First-principles data

Task: estimate the PBE result for a (010) slab of WMo2AlN4 (Cm) (thickness t = 6.2 Å).
Answer: ionization potential (IP) 4.0 eV

Task: estimate the r2SCAN+D3(BJ)-ATM result for a (110) slab of iridium oxide (Pa-3) (thickness t = 3.4 Å).
Answer: ionization potential (IP) 5.1 eV

Q: What does revPBE give for a (100)-oriented slab of In3PAsSb (approximately 9 Å in thickness, {100}-oriented in the parent tetragonal frame, bismuth in place of the outermost arsenic)?
A: The ionization potential (IP) is 4.1 eV.

Task: estimate the PBEsol result for a (11-20) slab of InAlPAs (R3m) (thickness t = 10.2 Å).
Answer: ionization potential (IP) 5.2 eV

Q: What does PBEsol give for a (10-10) film of SiO2 (about 7 Å thick, with Se for the outermost O)?
A: The ionization potential (IP) is 6.1 eV.

Q: What does HSE06 give for the (11-20) surface of 9R-ZnS (R3m) (3.7 Å film)?
A: The ionization potential (IP) is 6.9 eV.
Experimentally, ZnS (phase not stated) has an ionisation energy of 7.5 eV (photothreshold).

Task: estimate the HSE06@PBE result for a sheet of Ge2SSe (P21/m) (3 layers).
Answer: ionization potential (IP) 4.9 eV
In experiments on Ge2SSe (alloy, Pnma), the ionisation energy is 5.6 eV (XPS).

Q: What does LDA give for an isolated sheet of Hf2ZrS6 (P-31m) (4-layer-thick film)?
A: The ionization potential (IP) is 6.5 eV.

Q: What does PBE+D3 give for a (110) slab of thortveitite-type magnesium pyroarsenate (thickness t = 15.5 Å)?
A: The ionization potential (IP) is 7.2 eV.

Q: What does HSE06@PBE give for a (100) slab of BiSbSe3 (Pnma) (thickness t = 5.8 Å)?
A: The ionization potential (IP) is 5.6 eV.

Q: What does PBEsol give for a (110) slab of tin disulfide (I-42d) (thickness t = 11.7 Å)?
A: The ionization potential (IP) is 6.5 eV.
In experiments on SnS2 (P-3m1), the ionisation energy is 6.44 eV (single crystal, 300 K, slight surface contamination, possible band bending, XPS).

Q: What does revTPSS give for a (11-20) slab of ordered PbSe0.5Te0.5 (R-3m) (thickness t = 8.9 Å)?
A: The ionization potential (IP) is 4.8 eV.

Task: estimate the LDA result for a (11-20) slab of ordered Ge0.75Si0.25 (P3m1) (d_slab = 7.9 Å, hydrogen termination).
Answer: ionization potential (IP) 4.5 eV

Q: What does r2SCAN give for a (11-20) slab of ordered Mg0.5Zn0.5O (P3m1) (thickness t = 8.2 Å)?
A: The ionization potential (IP) is 5.8 eV.

Q: What does HSE06@PBE give for a (100) slab of LiBeP (P4/nmm) (thickness t = 9.0 Å)?
A: The ionization potential (IP) is 4.8 eV.

Task: estimate the TPSS result for an isolated sheet of Hf2ZrS2Se4 (Cm) (2-layer-thick film).
Answer: ionization potential (IP) 5.8 eV

Task: estimate the rev-vdW-DF2 result for the (100) surface of Cd2ZnS2Se (I-4m2) (6.1 Å film).
Answer: ionization potential (IP) 5.7 eV

Task: estimate the PBE+D4 result for a (110) slab of alpha-HAlO2 (thickness t = 4.1 Å).
Answer: ionization potential (IP) 6.6 eV

Q: What does PBEsol give for the (11-20) surface of SnPbSSe (P3m1) (4.1 Å film)?
A: The ionization potential (IP) is 4.9 eV.

Task: estimate the PBE+D3(BJ) result for the (0001) surface of β-Ge3N4 (P63/m) (4.6 Å film).
Answer: ionization potential (IP) 6.1 eV

Q: What does LDA give for a neutral sulfur-on-selenium antisite in a sheet of GeSSe (supercell of 36 atoms) (remark: doubtful)?
A: The ionization potential (IP) is 6.0 eV.

Q: What does PBE give for the (010) surface of GaAlAsP (Cm) (17.7 Å film)?
A: The ionization potential (IP) is 5.3 eV.

Task: estimate the PBEsol result for the (0001) surface of LuOF (R-3m) (12.4 Å film).
Answer: ionization potential (IP) 6.5 eV

Task: estimate the r2SCAN+D3(BJ) result for an isolated sheet of monoclinic indium monoselenide (2-layer-thick film).
Answer: ionization potential (IP) 5.6 eV